Calculated properties

crystal; symmetry; theory; remark; energy of formation [eV/atom]; expt.
BiTeF; P63mc; PET-MAD-S 1.6+D3(BJ) (machine-learned potential); -; -1.23; -
BaPdC2O6; R-3m; DFT-HSE06; doubtful: it includes the strain energy of another functional's geometry; -1.50; -
Cs2Ba2AsSb; P4mm; DFT-PBEsol; -; -0.76; -
CoAu3C6N6; P-31m; revTPSS; doubtful: it includes the strain energy of another functional's geometry; 0.44; -
Ti2Co; I4/mcm; DFT (LDA); doubtful: it includes the strain energy of another functional's geometry; -0.28; -
Ba4YSbS8; Cmmm; MACE-MPA-0 (machine-learned potential); -; -1.58; -
In2BiSb; P-4m2; DFT (LDA); -; -0.02; -
PtAgNi2Al4; Amm2; DFT-r2SCAN; -; -0.58; -
Ti3V2Mn3; Immm; MACE-MPA-0 (machine-learned potential); -; -0.27; -
CaCoNiGe2; P42/mmc; MACE-MPA-0 (machine-learned potential); -; -0.50; -
KBaP; F-43m; PET-MAD-S 1.6 (machine-learned potential); -; -0.89; -
dimolybdenum nitride; P-31m; DFT (LDA); doubtful: it includes the strain energy of another functional's geometry; -0.57; Mo2N (I41/amd): formation enthalpy -81.89 kJ/mol, or -0.2829 eV/atom (powder, 298 K, combustion calorimetry)
Cr2Cu3Ge; P63/mmc; DFT-PBEsol; not the ground state; 0.26; -
CaNbB4; P6/mmm; TM; -; -0.59; -
LuSe2; Pma2; DFT-r2SCAN; -; -1.65; -
Mo3NbCN2; Imm2; DFT-PBEsol; -; -0.50; -